Calculated properties

MnSrSb$_{2}$ (space group P4/nmm), (001)-plane biaxial strain: +1.5% by r2SCAN+SOC → largest local magnetic moment (spin contribution) 4.135 Bohr magnetons, maximum on-site orbital magnetic moment (absolute value) 0.025 Bohr magnetons [experimental value: unstrained MnSrSb2 (orthorhombic Pnma): ordered moment 4 μB (single crystal, for Mn, 80 K, single-crystal neutron diffraction)]
NiLiRb$_{2}$F$_{6}$ (space group Fm-3m), AFM, alternating (001) planes by HSE06 (remark: doubtful: the cells may differ in a second way, such as a distortion that only some of them made, so their differences needn't come from the stated change) → largest local magnetic moment (spin contribution) 0.866 Bohr magnetons